crystal; space group; theory; result; lab value
BOF (boron oxyfluoride); #80; r2SCAN0; theoretical electronic band gap 9.33 eV; -
Pr2Ni17; #194; r²SCAN; cell volume per atom 12.7 Å3/atom; -
NdRu2P2; #139; r²SCAN; compression modulus 95 GPa; -
YPt4Al; #65; r²SCAN; "theoretical density 14.15 g cm⁻³; energy relative to competing phases 42 meV per atom; cohesion energy 6.14 eV atom⁻¹; density of states at the Fermi energy 0.30 per eV per atom"; -
Sc3In; #221; r²SCAN; "theoretical density 4.48 g cm⁻³; energy relative to competing phases 17 meV per atom; cohesion energy 3.98 eV atom⁻¹; density of states at the Fermi energy 0.60 per eV per atom"; Sc3In (hexagonal, P63/mmc): density = 4.38 g/cm³
BiSbI2; #12; r2SCAN+rVV10; cell volume per atom 39.3 Å3/atom; -
Lu2BiOF7; Cm; HSE06; cell volume per atom 14.4 Å3/atom; -
BaY2NiO5; #71; r²SCAN; formation energy from the elements -3.06 eV atom⁻¹; -
ScAu2In; Fm-3m; PBE; cell volume per atom 19.6 Å3/atom; volume = 18.73 Å³/atom (diffraction)
Bi2Ta3Te5; #217; HSE06; theoretical electronic band gap 0.71 eV; -
LuCoC; P42/mmc; r²SCAN; formation energy from the elements -0.39 eV atom⁻¹; -
BaRu2O5F2; #5; r2SCAN+rVV10; "max. atomic moment 0.35 Bohr magnetons; net magnetization 0.00 T; energy advantage of parallel spin alignment over the best alternative arrangement -27 meV per magnetic atom"; -
ZnMnS2; P3m1; r²SCAN; formation energy from the elements -1.04 eV atom⁻¹; -
CrAsO4 (chromium arsenate); #109; r²SCAN; "max. atomic moment 2.31 Bohr magnetons; net magnetization 0.00 T; energy advantage of parallel spin alignment over the best alternative arrangement -20 meV per magnetic atom"; -
Heusler TmNi2Sn; -; r²SCAN; cell volume per atom 16.1 Å3/atom; -
Li4SrAs2; #166; HSE06; cell volume per atom 19.1 Å3/atom; -